When TaWAl in P6̄m2 is calculated with DFT (PBEsol), the density of states at the Fermi level is 0.617 states/eV per atom and the mean Fermi velocity is 4.933 10⁵ m/s.

We ran PBE0@PBE on NaSr3BiO6 in R-3c and found that its calculated band gap is 4.00 eV.

We ran DFT (PBE) on InGa₂AlAs₄ in R3m (uniaxial strain ε = -2% along [0001]) and found that its energy relative to the unstrained cell is 3.581 meV/atom and its uniaxial stress, positive in tension is -2.237 GPa.

Experiment gives unstrained ScCo3B2 (P6/mmm) a volume of 10.27 Å³/atom (diffraction). When ScCo₃B₂ in P6/mmm ((112̄0) in-plane biaxial strain of +0.75%) is calculated with PET-MAD-S 1.6 (machine-learned potential), the volume is 10.1 Å³/atom.

We ran optB88-vdW on TiTaO₄ in Cmmm and found that its density of states within about 0.2 eV of the Fermi level is 0.524 states/eV per atom, its spin polarisation near the Fermi level is 44.89 % and its largest spin moment on one atom is 0.428 μB.

We ran DFT (PBE) on Ca₂ScBiO₆ in P4/mmm (lattice parameters set to Sr₂ScBiO₆ values) and found that its mean distance to the nearest neighbour is 2.209 Å and its mean distance from the Ca site to its 12 nearest neighbours is 2.978 Å.

We ran DFT-LDA on rhombohedral LaAlO3 in R-3c and found that its electron effective mass is 0.72 m_e.

When CdMnS2 in Cm (+2.4% uniaxial strain along [100]) is calculated with DFT (PBE), the longest distance from Cd to its first shell of neighbours is 2.571 Å and the mean transverse strain is -0.803 %.

We ran PET-OMat-S (machine-learned potential) on Ti2AgCu in P4mm and found that its formation energy is -0.09 eV/atom.

When Mg₃Hg₃Se₅S in Cm is calculated with HSE06@PBE, the calculated band gap is 1.12 eV.

We ran DFT (PBEsol) on SnSi₃C₂Ge₂ in Amm2 (at p = 3 GPa) and found that its volume is 15.9 Å³/atom.

We ran PBE+D3(BJ) on Cs₂Zn₃N₂S in P6/mmm (remark: doubtful: the gap is so narrow that the bands may be inverted) and found that its hole mass (harmonic mean over directions) is 0.588 m_e.

When Cd5S3Se2 in R3m (+0.75% uniaxial strain along [0001]) is calculated with PET-MAD-S 1.6 (machine-learned potential), the volume is 26.8 Å³/atom.

We ran DFT (PBEsol) on ScAuSTe in Pmm2 and found that its lowest optical phonon at the zone centre (negative if imaginary) is 54.13 cm⁻¹.

When ScInO₃ in R3c is calculated with CHGNet 0.3.0 (machine-learned potential), the bulk modulus is 140 GPa.

When PbGeSi2O8 in C2 is calculated with DFT-LDA (remark: doubtful: it includes the strain energy of another functional's geometry), the formation energy is -2.14 eV/atom.

We ran DFT (PBE) on Li₃AgCl₃Br in I4mm (uniaxial strain ε = -1% along [110]) (remark: without LO-TO splitting) and found that its highest zone-center phonon is 291 cm-1.

When TiHf₂TaSi₄ in Pmmm is calculated with DFT (PBEsol), the density of states within about 0.2 eV of the Fermi level is 0.530 states/eV per atom.

When Ni₃Cu₅ in P2/m is calculated with SevenNet-0 (machine-learned potential), the bulk modulus is 158 GPa.

We ran PBE+D3(BJ) on 3R-MoSSe ((0001) in-plane biaxial strain of -1%) and found that its volume is 18.1 Å³/atom.

When TiC (Fm-3m) is measured, the longitudinal speed of sound is 10.03 km/s (298 K), the transverse speed of sound is 6.1 km/s (ceramic, 96% dense, pulse-echo ultrasonic) and the Debye temperature is 940 K (from elastic constants). When B3 titanium monocarbide is calculated with SevenNet-0 (machine-learned potential), the longitudinal speed of sound in a polycrystal is 6.934 km/s, the transverse speed of sound in a polycrystal is 1.672 km/s and the elastic Debye temperature is 239.5 K.

When GeH₂ (germylene) in P2₁2₁2₁ is calculated with SCAN (remark: doubtful: it includes the strain energy of another functional's geometry), the formation energy is 0.39 eV/atom.

We ran DFT (PBEsol) on a 2D form of HgPSe₂S and found that its electron affinity is 4.35 eV.

When MnAuAl₄ in I422 is calculated with SevenNet-0 (machine-learned potential) (remark: doubtful: it relaxed to a cell whose proportions differ from the given one's by over 8%; without LO-TO splitting), the highest zone-center phonon is 337 cm-1.

When PbGeO₂ in P4/nmm is calculated with r2SCAN+rVV10 (remark: doubtful: it includes the strain energy of another functional's geometry), the formation energy is -1.11 eV/atom.

When a sheet of Bi5SbTe9 (+0.5% biaxial strain in its plane) is calculated with DFT-LDA, the ionization potential is 5.49 eV.

When TlBiSe₂ (thallium bismuth selenide) in R3̄m (at p = 1.5 GPa) is calculated with r2SCAN meta-GGA, the electron effective mass is 0.12 m_e.

We ran DFT-LDA on D022 TiAl3 in I4/mmm and found that its volume is 15.2 Å³/atom.

Experiment gives unstrained ZnCr2S4 (Fd-3m) a saturation moment per atom of 0.8571 μB (single crystal, in a saturating field, 1.5 K, pulsed-field magnetisation). When spinel zinc thiochromite in Fd3̄m (uniaxial strain ε = -1.5% along [001]) is calculated with r2SCAN meta-GGA, the magnetic moment is 0.86 μB/atom.

When NiRu in R-3m (+3.6% biaxial strain in the (0001) plane) is calculated with DFT (PBEsol), the density of states within about 0.2 eV of the Fermi level is 1.512 states/eV per atom, the mean Fermi velocity is 2.979 10⁵ m/s, the energy relative to the unstrained cell is 51.60 meV/atom and the mean in-plane stress, positive in tension is 17.84 GPa.

When GeSi3O8 in Pmmm (+0.8% biaxial strain in the (001) plane) is calculated with DFT (PBEsol), the longest distance from O to its first shell of neighbours is 1.889 Å and the strain normal to the (001) plane is -0.232 %.

We ran DFT (PBEsol) on a 2D form of Ge₄NH₄I and found that its calculated band gap is 1.25 eV.